Simulation summary

We ran mBEEF on GeSiCSn in I212121 (+2% uniaxial strain along [010]) and found that its theoretical band gap is 0.72 eV.

When CaBeAsH in P3m1 is calculated with r2SCAN+SOC, the hole mass (harmonic mean over directions) is 0.505 m_e.

We ran HSE on LaZn4Ga2 in Cmmm (at 5 GPa) and found that its elastic Debye temperature is 340.8 K.

We ran PET-OMat-S (machine-learned potential) on LiTiCoSn in F-43m and found that its bulk modulus is 118 GPa.

We ran SevenNet-0 (machine-learned potential) on Ba2InP2 in Cmc21 (+1% biaxial strain in the (001) plane) (remark: doubtful: it relaxed to a cell whose proportions differ from the given one's by over 8%) and found that its energy relative to the unstrained cell is 1.042 meV/atom and its mean in-plane stress, positive in tension is 0.460 GPa.

Measurements on GdVO4 (I41/amd) find a volume of 13.86 Å³/atom (293 K, diffraction). We ran GGA-PBEsol on zircon-type GdVO4 and found that its volume is 13.6 Å³ per atom.

Experiment gives unstrained PbO2 (β, P42/mnm) an optical gap of 1.7 eV. When pyrite-type PbO2 in Pa-3 (+3% uniaxial strain along [111]) is calculated with Hartree-Fock, the theoretical band gap is 6.66 eV.

When ZrHfCu in P4/nmm is calculated with WC, the density of states within about 0.2 eV of the Fermi level is 0.608 states/eV per atom.